Calculated properties

## LaH2I (P-3m1, No. 164), shear strain of +5.4% between the [11-20] and [0001] directions
HSE06+D3 results
lowest zone-center optical phonon frequency (negative if imaginary): 31.45 cm^-1

## In3GaAl2N6 (indium gallium aluminum nitride) (P3m1, No. 156), -1.2% isotropic strain within the (0001) plane
DD-r2SCANH results
calculated smallest direct gap: 1.907 eV

## ZrHf2S2Se4 (P-3m1, No. 164)
AK13 results
mh* (harmonic average over directions): 0.362 m₀

## tetragonal double perovskite Sr2CdWO6, under 6 GPa
DD-PBE0 results
calculated smallest direct gap: 5.193 eV

## NbAl intermetallic (P21/m, No. 11)
LAK results
density of electronic states g(E) within roughly 0.2 eV on either side of the Fermi level: 0.454 states/eV per atom
⟨vF⟩: 4.862 10⁵ m/s

## Zr4TiZn intermetallic (P4/mmm, No. 123)
DFT-HSE06 results
calculated Eg: 0.00 eV

## SrAu2Zn intermetallic (R-3m, No. 166)
SevenNet-l3i5 (machine-learned potential) results
remark: without LO-TO splitting
highest-frequency Γ mode without LO–TO splitting: 137 cm^-1

## ordered In0.8Al0.2P (R3m, No. 160)
optB88-vdW results
mh* (harmonic average over directions): 0.166 m₀

## chalcopyrite magnesium germanium phosphide
DFT-r2SCAN results
elastic stiffness coefficient c44: 51.34 GPa
Voigt-Reuss-Hill Poisson ratio ν_VRH: 0.288
polycrystalline longitudinal sound velocity: 6.325 km s⁻¹
speed of sound (shear waves, polycrystal): 3.452 km s⁻¹
elastic Debye temperature θD: 409.1 K

## AlHf4N4 (aluminum hafnium nitride) (I4/m, No. 87), under 16 GPa
DFT (LDA) results
cell volume per atom: 11.1 Å^3/atom

## Hf4SnC2Se (P-6m2, No. 187)
DFT-PBEsol results
resistivity ρ at 300 K: 21.5 uOhm cm

## AgY2 intermetallic (P4/mmm, No. 123)
MS-B86bl results
cell volume per atom: 27.3 Å^3/atom

## YBS3 (C2/m, No. 12), +2.25% isotropic strain within the (001) plane
r2SCAN+D3(BJ)-ATM results
calculated Eg: 1.56 eV

## SnMoS3Te (P3m1)
HSE06+D3(BJ) results
calculated Eg: 0.00 eV

## BaGa2Te4 (barium gallium telluride) (P4/nbm, No. 125)
DFT-HSE06 results
cell volume per atom: 35.7 Å^3/atom

## Mg3AlN3 (magnesium aluminum nitride) (P4/mmm, No. 123)
DFT-HSE06 results
density of electronic states g(E) within roughly 0.2 eV on either side of the Fermi level: 0.204 states/eV per atom
elastic stiffness coefficient c11: 204.0 GPa
elastic stiffness coefficient c12: 65.52 GPa
elastic stiffness coefficient c13: 48.94 GPa
elastic stiffness coefficient c33: 270.5 GPa
elastic stiffness coefficient c44: -33.24 GPa

## SrHfNb2O8 (C2/m)
DFT-PBEsol results
electron band mass: 0.98 m₀

## MgYScPt2 intermetallic (F222, No. 22)
r2SCAN+SOC results
density of electronic states g(E) within roughly 0.4 eV on either side of the Fermi level: 0.597 states/eV per atom

## GaAl2N3 (P-3m1), +2% uniaxial strain along [11-20]
MACE-MPA-0 (machine-learned potential) results
total energy per atom referenced to zero strain: 4.096 meV per atom
uniaxial stress (tension positive): 7.279 GPa

## PtCl3I (C2/m, No. 12)
PET-OMAD-S+D3(BJ) (machine-learned potential) results
E_form: -0.56 eV per atom

## Ru2TiAl3 (Amm2)
DFT-PBEsol results
remark: doubtful: it relaxed to a cell whose proportions differ from the given one's by over 8%
E_form: -0.59 eV per atom

## Zn4RhNi (I4/mmm)
DFT-PBEsol results
bulk elastic modulus: 120 GPa

## Hf2GeN (P63/mmc), +2.4% biaxial strain in the (0001) plane
r2SCAN-L results
density of electronic states g(E) within roughly 0.2 eV on either side of the Fermi level: 0.426 states/eV per atom
direction-averaged in-plane stress σip (positive for tension): 5.026 GPa

## LaNi2P2 (lanthanum nickel phosphide) (I4/mmm, No. 139), under 7.5 GPa
PET-OMat-S (machine-learned potential) results
cell volume per atom: 14.6 Å^3/atom
experiment: LaNi2P2 (I4/mmm) at ambient pressure: volume = 15.47 Å³/atom (diffraction)